Benchmark for LaGe3 (R-3m)

Lattice constant a
- calculated, DFT (PBEsol): 6.337 Å
- expt.: 6.376 Å (powder X-ray diffraction)

Lattice constant c
- calculated, DFT (PBEsol): 21.77 Å
- expt.: 22.272 Å (powder X-ray diffraction)